DFT results

crystal; symmetry; case; theory; remark; result; observed
rutile NiF2; P42/mnm; -; LDA; -; bulk modulus 147 GPa; bulk modulus = 119.75 GPa (298 K, isothermal)
Li2 Mo2 O11 Se2; Pmn2₁; -; GGA-PBEsol; -; formation energy -1.66 eV per atom; -
Ba4 Ga4 Se12 Sn1; P-42₁c; -; r²SCAN0; -; calculated band gap 3.46 eV; band gap = 2.16 eV (tetragonal)
CsCl-type NH₄Cl; P-43m; -; r²SCAN0; -; "isotropic shear modulus 14.1 GPa; isotropic Young's modulus 36.0 GPa; isotropic Poisson's ratio 0.271; elastic constant C11 47.7 GPa; elastic constant C12 15.4 GPa; elastic constant C13 15.4 GPa"; -
Cu3 K1 S2; C2/m; -; r²SCANh; -; "lattice constant a 14.607 Å; lattice constant b 3.889 Å; lattice constant c 8.211 Å; cell angle β 113.21 degrees"; a = 14.773, b = 3.946, c = 8.182 Å (single crystal, X-ray diffraction, on the paper's own axes)
Cu2 Ni1 Sn1; Fm-3m; -; BLYP; -; formation energy 0.17 eV per atom; Cu2 Ni1 Sn1 (alloy, Fm-3m): formation enthalpy = -56.39 kJ/mol, or -0.1461 eV/atom (298 K, tin solution drop calorimetry)
Cd3As2; I41/acd; -; revPBE; -; "lattice constant a 13.014 Å; lattice constant c 26.195 Å"; a = 12.67, c = 25.48 Å (α, body-centered tetragonal, single crystal, X-ray Weissenberg photographs)
MgAgAs-type ErPdSb; -; -; revPBE; -; volume 24.0 Å³ per atom; -
Ba1 In2 O4; P2₁/c; -; r²SCANh; -; formation energy -2.15 eV per atom; -
α-TeO2; P41212; -; AM05; -; calculated band gap 2.87 eV; optical gap = 3.75 eV (α)
FeV2O4; Fd-3m; -; PBE+U; -; magnetic moment 0.00 μB per atom; saturation moment per atom = 0.151 μB (spinel)
F6 Rb2 Zr1; P-3m1; -; HSE06+D3; -; volume 17.0 Å³ per atom; volume = 17.60 Å³/atom (diffraction)
ScAg2; I4/mmm; -; PBE+D3; -; volume 18.1 Å³ per atom; -
Br2 Fe1; P-3m1; -; r²SCAN; -; "lattice constant a 3.760 Å; lattice constant c 6.500 Å"; a = 3.772 Å (CdI2 type)
EuPd2Si2; I4/mmm; -; r²SCAN, harmonic; without LO-TO splitting; highest zone-center phonon 361 cm⁻¹; highest zone-centre phonon = 339 cm⁻¹ (tetragonal ThCr2Si2-type, single crystal, 300 K, Raman scattering)
CsYCdSe3; Cmcm; on the r2SCAN+rVV10 structure; QSGW; -; calculated band gap 4.27 eV; optical gap = 2.54 eV (for light along the 11.1 Å axis, at an unstated temperature, by optical absorption, on a single crystal)